{"formula": "Pt3TeS2Se3", "sg": "Cm", "xc": "HSE12", "remark": "doubtful", "theoretical minimum vertical band gap [eV]": 0.992}
{"formula": "Sr2Cu2Zn", "sg": "C2/m", "xc": "DFT (PBEsol)", "bulk modulus B_0 [GPa]": 34}
{"formula": "Cs2MgMnF6", "sg": "P4/mmm", "xc": "r2SCAN meta-GGA", "net spin moment [μB per atom]": 0.5}
{"formula": "CrIr3", "sg": "P63/mmc", "case": "neutral Ir vacancy, 24-atom cell", "xc": "r2SCAN-L", "DOS within ~0.4 eV of E_F [states/eV per atom]": 0.858, "spin polarization ratio near the Fermi energy [%]": 28.73, "net spin magnetization integrated over the cell [μ_B]": 5.853, "max. atomic spin moment m_s [μ_B]": 1.836}
{"formula": "InAl3P4", "sg": "R3m", "case": "neutral In-on-P antisite (site 1 of 4), 32-atom cell, from the pure elements", "xc": "LAK", "remark": "doubtful: it includes the strain energy of another functional's geometry", "E_f [eV]": 3.6}
{"formula": "Fe3Co", "sg": "P4/nmm", "experiment": "Fe0.75Co0.25 (alloy, Im-3m): saturation moment per atom 2.45 μB (magnetization)", "xc": "HSE06 hybrid DFT", "net spin moment [μB per atom]": 2.6}
{"formula": "ordered In0.625Ga0.375As", "sg": "Pm", "case": "neutral Ga_In center (site 2 of 5), periodic cell with 32 atoms", "xc": "DFT (PBEsol)", "theoretical E_LUMO − E_HOMO [eV]": 0.000}
{"formula": "CoPtPdCu", "sg": "P4mm", "case": "Ni_Co center, sublattice concentration 1/8", "xc": "SOGGA11", "remark": "doubtful: it includes the strain energy of another functional's geometry", "substitutional energy [eV]": 0.1}
{"formula": "ordered ScVGe0.5Si0.5", "sg": "P4mm", "case": "Hf_Sc center (5-fold site), x_Hf = 25%", "xc": "MGGAC", "DOS within ~0.4 eV of E_F [states/eV per atom]": 0.670, "spin polarization ratio near the Fermi energy [%]": -10.55, "net spin magnetization integrated over the cell [μ_B]": 1.849, "max. atomic spin moment m_s [μ_B]": 0.237}
{"formula": "inverse Heusler Fe2CoGe", "case": "Rh_Fe center (next to 4 Fe and 4 Ge), sublattice concentration 1/16", "xc": "WC", "DOS within ~0.4 eV of E_F [states/eV per atom]": 0.648, "spin polarization ratio near the Fermi energy [%]": -11.64, "net spin magnetization integrated over the cell [μ_B]": 40.79, "max. atomic spin moment m_s [μ_B]": 2.631}
{"formula": "La2Ni4GeP3", "sg": "Cmm2", "case": "Sb_P center (site 3 of 3), sublattice concentration 1/9", "xc": "r2SCAN meta-GGA", "DOS within ~0.4 eV of E_F [states/eV per atom]": 0.462}
{"formula": "ordered InP0.5As0.5", "sg": "P4/mmm", "case": "Ge_As center, sublattice concentration 1/8", "xc": "r2SCAN meta-GGA", "substitutional energy [eV]": 0.9}
{"formula": "Y2Pd2Ga", "sg": "P4/mbm", "case": "(100) facet, 11.2 Å slab", "xc": "HISS", "theoretical band-gap energy [eV]": 0.0}
{"formula": "SrCuP", "sg": "P-6m2", "xc": "HSE06 hybrid DFT", "remark": "doubtful: it includes the strain energy of another functional's geometry", "formation enthalpy [eV/atom]": -0.9}
{"formula": "Nb5Te4", "sg": "I4/m", "case": "Ga substituting for Nb (12-fold site), 1 in 25", "xc": "r2SCAN+D3(BJ)-ATM", "DOS within ~0.4 eV of E_F [states/eV per atom]": 0.434}
{"formula": "GaAl2As3", "sg": "P3m1", "case": "(11-20) facet, 6.0 Å slab", "xc": "PBEsol+D3(BJ)", "E_vac − E_CBM [eV]": 5.0}